Computed values

Within HSEsol, ordered Ge0.25Si0.75O2 (#65) is found to have a calculated band gap Eg of 5.8 eV.
Within LDA, a sheet of Sb2Se2Te (-1.6% biaxial strain in its plane) is found to have a calculated band gap Eg of 0.8 eV.
SnSi7 (Amm2) (on the lattice of GeSi7) was studied in GGA-PBE (remark: doubtful: the gap is so narrow that the bands may be crossed or inverted), where its calculated band gap Eg equals 0.1 eV.
MgNbPBr (Pmm2) (on the lattice of MgVPBr) was studied in GGA-PBEsol, where its calculated band gap Eg equals 0.0 eV.
Within revPBE, B2 IrAl (#221) is found to have a calculated band gap Eg of 0.0 eV.
Experiment gives In3PAs2 (alloy, F-43m) a band gap of 0.7 eV (0 K, transmission edge and photoluminescence). Within HSE, In3PAs2 (I-4m2) is found to have a calculated band gap Eg of 0.9 eV.
KLiTa2O6 (#146) (at 6 gigapascals) was studied in HSE06@PBE, where its calculated band gap Eg equals 4.9 eV.
Hg6TeS2Se3 (#5) was studied in GGA-PBE, where its calculated band gap Eg equals 0.0 eV.
YNbInC (#186) (constrained to the ScNbInC lattice) was studied in r²SCAN, where its calculated band gap Eg equals 0.0 eV.
Within GGA-PBEsol, W3HfS4Se4 (P-6m2) is found to have a calculated band gap Eg of 0.0 eV.
Within HSE, InTl2GaSe4 (#10) is found to have a calculated band gap Eg of 0.0 eV.
Within HSE06@PBE, BaSrZr2O6 (#123) is found to have a calculated band gap Eg of 5.1 eV.
InGa2AlSb2As2 (Cm) (at 2 GPa) was studied in PBE+D3(BJ), where its calculated band gap Eg equals 0.0 eV.
In experiments on unstrained MgGeO3 (Pbca), the optical gap is 5.68 eV (polycrystal, 295 K, diffuse reflectance). MgGeO3 (magnesium metagermanate) (#155) (+2.4% isotropic strain within the (0001) plane) was studied in HSE, where its calculated band gap Eg equals 4.4 eV.
Within r²SCAN, a nanosheet of Bi2Te3 (dibismuth tritelluride) is found to have a calculated band gap Eg of 1.2 eV.
Within HSE06@PBE, SnSiGe2O8 (#2) (-0.5% isotropic strain within the (001) plane) is found to have a calculated band gap Eg of 3.9 eV.
AuCuO (Cmme) was studied in GW (G0W0 from PBE), where its calculated band gap Eg equals 0.5 eV.
Experimentally, La2O3 (P-3m1) has a band gap of 6.0 eV. Within LDA, A-lanthanum sesquioxide is found to have a calculated band gap Eg of 3.7 eV.
Within GGA-PBEsol, Ge (P43212) (+1.5% uniaxial strain along [110]) is found to have a calculated band gap Eg of 0.3 eV.
Within HSEsol, ordered In0.75Al0.25N (#156) is found to have a calculated band gap Eg of 1.2 eV.
ZrGeO4 (zirconium orthogermanate) (#65) (at 6 gigapascals) was studied in HSE06@PBE, where its calculated band gap Eg equals 3.4 eV.
Within HSE, Sn2Ge5Si (P3m1) is found to have a calculated band gap Eg of 0.0 eV.
Ba2TiSnO6 (#25) (+2% biaxial strain parallel to (001), zero out-of-plane strain) was studied in WC, where its calculated band gap Eg equals 1.3 eV.
Within GGA-PBE, Cs2LiScCl6 (R-3m) is found to have a calculated band gap Eg of 3.9 eV.